According to PET-MAD-S 1.6 (machine-learned potential), Hg (R-3m) has a volume of 26.9 Å³ per atom. In the lab, Hg (P21/c) shows a volume of 45.13 Å³/atom (diffraction).
At the PBEsol level, Hg2NCl (R3m) (at 2 GPa) shows a volume of 21.3 Å³ per atom.
At the PET-MAD-S 1.6 (machine-learned potential) level, η-AuSn4 (Ccce) (-3.6% biaxial strain in the (100) plane) shows a volume of 24.7 Å³ per atom. In experiments on unstrained AuSn4 (Aea2), the volume is 24.84 Å³/atom (diffraction).
At the PET-MAD-S 1.6 (machine-learned potential) level, orthorhombic ZrRuP shows a volume of 15.3 Å³ per atom.
According to PBEsol, Na₂HgSiO₄ (C222₁) has a volume of 14.5 Å³ per atom.
According to PBE, ordered Cd₀.₅Hg₀.₅Se (R3m) has a volume of 30.5 Å³ per atom.
According to PBE, ordered Ge₀.₂₅Si₀.₇₅ (R-3m) has a volume of 21.2 Å³ per atom.
According to PET-OMat-S (machine-learned potential), Nb₂TiWO₈ (Cm) (under 3 GPa) has a volume of 13.5 Å³ per atom.
At the PBEsol level, Hf2Zr4CS5 (P3m1) shows a volume of 16.4 Å³ per atom.
At the GFN1-xTB (tight binding) level, Al2PAs (P3m1) (-4.5% biaxial strain in the (11-20) plane) shows a volume of 20.5 Å³ per atom.
According to rev-vdW-DF2, Ge2InSbTe5 (P3m1) (-0.5% uniaxial strain along [11-20]) has a volume of 29.8 Å³ per atom.
According to MACE-MPA-0 (machine-learned potential), MoSi₃C₄ (P3m1) has a volume of 11.1 Å³ per atom.
At the PET-OMAD-S+D3(BJ) (machine-learned potential) level, SiS2-type BeCl₂ shows a volume of 20.8 Å³ per atom. Measurements on BeCl2 (Ibam) find a volume of 22.58 Å³/atom (diffraction).
According to SCAN, CeCuZn (Imm2) has a volume of 19.0 Å³ per atom.
At the LDA level, R8 Ge shows a volume of 19.8 Å³ per atom. Experiment gives Ge (Fd-3m) a volume of 22.63 Å³/atom (diffraction).
According to vdW-DF2, FeOCl-type ZrNI has a volume of 26.3 Å³ per atom.